Calculated properties

GeBiSbS4 [I-4m2] by PBE → calculated band gap 0.00 eV
MoSe4W, 2D slab, +2.4% uniaxial strain along a shortest lattice vector by PBEsol (remark: without LO-TO splitting) → top optical phonon 340 cm-1
GaBCO, sheet by SevenNet-l3i5 (machine-learned potential) → lowest optical phonon at the zone centre (negative if imaginary) 64.97 cm⁻¹
ZnMnTe2 [Cm], on the lattice of CdMnTe2 by PBE+U → largest spin moment on one atom 4.597 μB
Mo2Se3Te [P3m1, trigonal], -1.5% biaxial strain in the (0001) plane by PET-OMat-S+D3(BJ) (machine-learned potential) → volume 20.3 Å³/atom
O3PbSi [Pm-3m, cubic] by PET-OMat-S (machine-learned potential) → volume 10.5 Å³/atom; vs measured: O3PbSi (P2/c): volume = 14.93 Å³/atom (diffraction)
FeMg3S8 [R-3, rhombohedral], -3% biaxial strain in the (11-20) plane by PBE → calculated band gap 0.25 eV
Br3Cl3K2Mo [R3m, rhombohedral] by PBEsol → density of states within about 0.2 eV of the Fermi level 0.619 states/eV per atom, spin polarisation near the Fermi level 100 %, largest spin moment on one atom 1.597 μB
C4GeSi5 [R3m, rhombohedral] by rVV10 (remark: doubtful) → density of states within about 0.2 eV of the Fermi level 0.190 states/eV per atom
CoHfNiSi2 [C2, monoclinic] by PBE (remark: doubtful: it includes the strain energy of another functional's geometry) → energy relative to the I-4m2 order -11.17 meV/atom
Ge2SeTe [R-3m, rhombohedral] by PBE → lattice constant a 4.131 Å, lattice constant c 20.18 Å, density 5.875 g/cm³, mean distance to the nearest neighbour 2.889 Å
AsIn2P [P3m1, trigonal] by PBEsol+D3(BJ) → volume 26.3 Å³/atom
ε-NTi2 [P42/mnm, tetragonal], -1.6% biaxial strain in the (001) plane by LDA → density of states within about 0.2 eV of the Fermi level 0.481 states/eV per atom, energy relative to the unstrained cell 9.977 meV/atom, mean in-plane stress, positive in tension -8.409 GPa
IScSe2Sn [I-4m2, tetragonal] by PBE → elastic Debye temperature 167.9 K
Cu6SnGe [Pmm2], +1.6% uniaxial strain along [010], other dimensions held by PBE → mean distance to the nearest neighbour 2.639 Å, shortest distance from Ge to its first shell of neighbours 2.637 Å, longest distance from Ge to its first shell of neighbours 2.818 Å
Ga2In2P3Sb [P3m1, trigonal] by LDA → calculated band gap 0.00 eV
HfZrO4 [P-4m2], -1% uniaxial strain along [001] by GW (G0W0 from LDA) → calculated smallest direct gap 6.121 eV
As8Fe3Ni [P2/m, monoclinic] by PBE → lattice constant a 5.262 Å, lattice constant b 2.976 Å, lattice constant c 11.95 Å, β of the conventional cell 90.00 °
PbCl2, sheet by PBEsol → calculated smallest direct gap 3.550 eV
SeTeW, 2D slab by Stillinger-Weber (force field) → lowest optical phonon at the zone centre (negative if imaginary) 96.34 cm⁻¹
GeO6Zn2Zr [R3, rhombohedral] by SevenNet-l3i5 (machine-learned potential) → volume 11.1 Å³/atom
Ba2O6PbRu [P4/mmm, tetragonal], +1.2% uniaxial strain along [100] by PBEsol → lattice constant c 8.390 Å, density 7.647 g/cm³, mean distance to the nearest neighbour 2.195 Å, shortest distance from Ba to its first shell of neighbours 2.872 Å, longest distance from Ba to its first shell of neighbours 3.060 Å, mean transverse strain -0.281 %
BaCu2O2 [I41/amd, tetragonal] by r2SCAN → volume 16.5 Å³/atom; vs measured: volume = 16.48 Å³/atom (diffraction)
Cd2SeTe [P3m1, trigonal], +0.8% biaxial strain in the (0001) plane by PBE → strain normal to the (0001) plane -0.628 %
CdMg2O6Zn3 [Cm, monoclinic], +1% biaxial strain in the (001) plane by PBEsol → longest distance from Cd to its first shell of neighbours 2.166 Å, strain normal to the (001) plane -1.547 %
ZnGePAs [R3m], +1% biaxial strain in the (0001) plane by PBE → calculated band gap 0.00 eV
PtS2, 2D slab by rSCAN → ionization energy 6.72 eV
O3Pb2 [Cmcm, orthorhombic], -2% uniaxial strain along [100] by PBEsol → volume 15.0 Å³/atom; vs measured: unstrained O3Pb2 (P21/c): volume = 15.28 Å³/atom (diffraction)
MoSeTe, 2D slab by rSCAN (remark: doubtful) → electron affinity 4.46 eV
Al4In2NP5 [Cm, monoclinic], -0.75% uniaxial strain along [100] by r2SCAN → energy relative to the unstrained cell 0.488 meV/atom, uniaxial stress, positive in tension -0.984 GPa
MoO9W2 [Cmmm, orthorhombic], +1.2% uniaxial strain along [010] by PBEsol → volume 15.2 Å³/atom
C4Si3Sn [P3m1, trigonal], +2.25% biaxial strain in the (0001) plane by LDA → energy relative to the unstrained cell 17.16 meV/atom, mean in-plane stress, positive in tension 10.45 GPa